ordered Sn$_{0.2}$Ge$_{0.1}$Si$_{0.7}$ (space group Imm2), neutral Si vacancy ($\mathrm{V_{Si}}$) (site 4 of 7), 30-atom simulation cell, with respect to the elemental phases | PBEsol | formation enthalpy 1.68 eV
AuZnGe$_{2}$ (space group Pmn2$_{1}$) | PBE | V/N 19.0 Å^3/atom
CuAu-ordered Ga2AsP (space group P-4m2) | GW (G0W0 from PBEsol) | calculated band gap 1.54 eV [lab value: Ga2AsP (alloy, F-43m): band gap 2.0 eV (300 K)]
indium bismuthide (space group P6$_{3}$/mmc) | PBE+D3(BJ) (remark: doubtful) | Fermi-surface average of v$_{F}$ 8.166 10⁵ m/s